First-principles data

* W$_2$N$_3$ (Cm): r2SCAN meta-GGA V/N 11 Å^3/atom
* RbOCN (Ima2): r2SCAN meta-GGA V/N 18 Å^3/atom
* Ni$_2$Mn (Immm): r2SCAN meta-GGA V/N 11 Å^3/atom
* MoTiP (P$\bar{6}$2m): r2SCAN meta-GGA V/N 14 Å^3/atom
* Os$_2$RbO$_6$ (Fd$\bar{3}$m): r2SCAN meta-GGA V/N 14 Å^3/atom; vs experimental value: volume = 14.37 Å³/atom (300 K, diffraction)
* low-cristobalite GaPO$_4$: r2SCAN meta-GGA V/N 14 Å^3/atom; vs experimental value: volume = 13.89 Å³/atom (diffraction)
* GaSiO3 (P-31m): r2SCAN meta-GGA V/N 11 Å^3/atom
* CoHf$_3$Si$_3$ (C2/m): r2SCAN meta-GGA V/N 16 Å^3/atom
* Al$_3$Fe$_3$Mn$_2$ (Immm): r2SCAN meta-GGA V/N 13 Å^3/atom
* Cs$_2$GeO$_2$Se (P$\bar{1}$): r²SCAN+rVV10 V/N 27 Å^3/atom
* Ni$_9$Mg$_5$P$_7$ (P$\bar{6}$): r2SCAN meta-GGA V/N 13 Å^3/atom
* ordered CuGa$_{0.5}$Al$_{0.5}$S$_2$ (I$\bar{4}$): r2SCAN meta-GGA V/N 18 Å^3/atom